[r2SCAN] La2MgSnO6 (P21/c): heat of formation = -3.09 eV/atom
[r2SCAN] Pd6S (P21/c): heat of formation = -0.13 eV/atom
[HSE06] Ti3Y2O9 (Pnma): heat of formation = -3.39 eV/atom
[r2SCAN+U] Al2NiO4 (Imma): heat of formation = -2.73 eV/atom [measured: Al2NiO4 (Fd-3m): formation enthalpy = -1921 kJ/mol, or -2.844 eV/atom (298 K, Kubaschewski's thermochemical tables)]